Computed values

monoclinic Bi2TaO5 in P21/c, #14
functional: r²SCAN+rVV10
mean atomic volume: 15 Å3/atom

tetragonal Mn2MoO5 in I41/amd, #141
functional: r²SCAN+U
mean atomic volume: 14 Å3/atom

monoclinic GaSe (gallium monoselenide) in C2, #5
functional: vdW-DF-cx
mean atomic volume: 24 Å3/atom
experiment: GaSe (P63/mmc): volume 24.13 Å³/atom (diffraction)

tetragonal LaCr3 in I4/mmm, #139
functional: r2SCAN
mean atomic volume: 21 Å3/atom

tetragonal LiTi2Fe2Rh4Sn3 in I4/mmm, #139
functional: r2SCAN
mean atomic volume: 15 Å3/atom

monoclinic Zr3CO4 in P21/m, #11
functional: r²SCAN+rVV10
mean atomic volume: 12 Å3/atom

tetragonal ScCo2Sn in I4/mmm, #139
functional: r2SCAN
mean atomic volume: 15 Å3/atom
experiment: ScCo2Sn (Fm-3m): volume 14.81 Å³/atom (diffraction)

CaBe(CO3)2 in C2
functional: HSEsol
mean atomic volume: 13 Å3/atom